DFT results

In2O3: In2O3 with 1 N, 2 O and 1 H added, structure 47ab47 by r2SCAN → energy difference ΔE with respect to the starting configuration -0.86 eV
H–Si–O–Si(O)–PH2 dimers at −1% strain by Quantum ESPRESSO (PBE, equivalent core) → Si 2p chemical shift for the left atom 1.26 eV, Si 2p CLS (right atom) 1.74 eV
As impurity in Al₁₃Ga₂₃N₃₆ by VASP (PBE+U) → transition level referenced to the VBM 0.4608 eV, log₁₀ C_p -6.72 cm³/s, deep-level transient spectroscopy (DLTS) peak temperature 224 K, luminescence photon energy 3.29 eV
Ag(100)|MgO|NiO|ZnO at +0.3% strain by PBE+U → workfunction 3.55 eV, E_order 70.8 meV, work of separation W_sep 0.370 J m-2
CaPdAs (space group Pnma) by r2SCAN → theoretical density 6.23 g/cm3, E_hull (compound itself excluded from the hull) 13 meV per atom, cohesive energy E_c 4.06 eV atom⁻¹, electronic density of states at the Fermi level N(E_F) 0.46 per eV per atom
Li₃AlSe₃ (space group P1) by HSE06 → theoretical energy band gap 3.6 eV
LaPt (space group Pm-3m), (210) surface by r2SCAN (remark: perhaps lowered by a distortion) → surface energy σ 0.8 J m-2
Na5Lu6AuS12 (space group C2) by r²SCAN, harmonic → r2SCAN frequency of the lowest optical mode at Γ (negative values denote imaginary frequencies) 32 cm^-1, maximum Γ-point phonon frequency ω_max (r²SCAN, no non-analytic term correction) 373 cm^-1, ω_min at cell-doubling q-points (r2SCAN, negative if imaginary) 15 cm^-1, r²SCAN minimum phonon frequency (negative if imaginary, otherwise set to 0) 0 cm^-1, maximum phonon frequency (r2SCAN) 375 cm^-1, r²SCAN mean phonon frequency 179 cm^-1
ThCo (space group Cmcm) by PBE → cell volume per atom 21 Å3/atom [measured: volume = 21.16 Å³/atom (diffraction)]
TbBi2O4Cl (space group P4/mmm), Pb on Bi's site by the study of a defect (r²SCAN, against HSE06's band edges, with one trapped carrier's self-interaction removed) → formation energy of the defect with the Fermi level at mid-gap, under growth conditions that favour it 0.48 eV
ZrPtGe (space group F-43m) by r2SCAN → heat of formation -1.1 eV atom⁻¹
Lu₂ScB₃O₉ (space group C2/c) by r2SCAN → theoretical smallest direct band-gap energy E_g,dir 4.81 eV
diaspore (aluminum oxide hydroxide) (space group Pnma) by r²SCAN+rVV10 → theoretical energy band gap 6.6 eV
Cd-doped AlAs (10^19 cm⁻³) grown at 900 °C with an anion share of 0.85 by VASP (PBEsol with hybrid band edges) → log₁₀ of the valence-band hole concentration in cm⁻³ 18.08, log10 dopant solubility [cm^-3] 18.79, supersaturation Δμ 0.0785 eV
TaO(AsO4) (space group Pnma) by r2SCAN → cell volume per atom 16 Å3/atom
(11-20) La₂Rh₃Bi surface (space group R-3m) by r²SCAN+rVV10 (remark: perhaps lowered by a distortion) → surface energy σ 1.0 J m-2
(100) Ra₃BiBO₃ surface (space group P-42₁m) by r²SCAN+rVV10 → surface energy σ 0.6 J m-2
SrTbAl₄ (space group R-3m), H interstitial (Hᵢ) by BEEF-vdW (remark: 4f moments left out) → H binding energy (one added atom) -0.15 eV, V(host + one H atom) − V(host) 3.6 Å3, difference in total cell magnetic moment (with minus without one interstitial H atom) 0.00 Bohr magnetons
(001) CaUSi surface (space group P4/nmm) by r2SCAN → WF 2.3 eV
alpha-lithium gallium oxide by r2SCAN → cell volume per atom 9 Å3/atom [measured: LiGaO2 (Pna21): volume = 10.75 Å³/atom (diffraction)]
AlH3 (space group R-3c) by r2SCAN → theoretical density 1.50 g/cm3, E_hull (compound itself excluded from the hull) -72 meV per atom, cohesive energy E_c 2.72 eV atom⁻¹ [measured: density = 1.477 g/cm³ (α), cohesive energy = 2.67 eV per atom]
ZnRhF₅ (space group C2/c) by r2SCAN → theoretical density 5.10 g/cm3, E_hull (compound itself excluded from the hull) 79 meV per atom, cohesive energy E_c 3.68 eV atom⁻¹
LiPt4Ga3 (space group P4/mmm) by PBE → heat of formation -0.6 eV atom⁻¹
potassium lithium molybdate (space group Cc) by r2SCAN → theoretical density 2.95 g/cm3, E_hull (compound itself excluded from the hull) 0 meV per atom, cohesive energy E_c 5.08 eV atom⁻¹